DFT results

At the PBEsol level, a (100)-oriented Mg5S3Te2 surface in I-4m2 (6.4 Å slab) shows an ionization energy of 5.13 eV.
According to rev-vdW-DF2, a sheet of Ge2SSe in P21/m (2 layers) has an ionization energy of 4.84 eV. Measurements on Ge2SSe (alloy, Pnma) find an ionisation energy of 5.6 eV (XPS).
According to PBEsol0, a (11-20)-oriented SiGe surface in P3m1 (H-terminated 7.9 Å slab) has an ionization energy of 5.34 eV.
According to PBEsol, the (11-20) surface of InAlSb2 in P3m1 (11.2 Å film) has an ionization energy of 4.81 eV.
At the HSE06@PBE level, a 2D sheet of epsilon-GaSe (number of layers: 4) shows an ionization energy of 5.55 eV. When GaSe (P-6m2) is measured, the ionisation energy is 5.4 eV (ultraviolet photoemission in ultrahigh vacuum).
At the PBE level, a (010)-oriented GeSnO4 surface in Cmmm (13.1 Å slab) shows an ionization energy of 7.40 eV.
According to PBE, a (110)-oriented zinc-blende AlN surface (7.7 Å slab) has an ionization energy of 5.42 eV. Experimentally, AlN (P63mc) has an ionisation energy of 9.5 eV (air-exposed epitaxial film, unchanged after sputter and anneal, synchrotron ARUPS).
According to PBE, the (001) surface of LaTaO4 in C2/m (14.2 Å film) has an ionization energy of 5.87 eV.
At the PBE+D4 level, a (110)-oriented zinc-blende GaP surface in F-43m (3.8 Å slab) shows an ionization energy of 5.58 eV. Experimentally, the (110) surface of GaP (F-43m) has an ionisation energy of 6.01 eV ((110) face).
At the PBE level, Zn substituting for Hg (site 2 of 2) in a sheet of Hg6Si2O7 (8.33% Zn) shows an ionization energy of 5.65 eV.
According to PBE, a (010)-oriented GeSi3C surface in Cm (7.1 Å slab) has an ionization energy of 4.78 eV.
According to LDA, a 2D sheet of Sb4S3Te3 in Cm (layer number N = 1) has an ionization energy of 5.28 eV.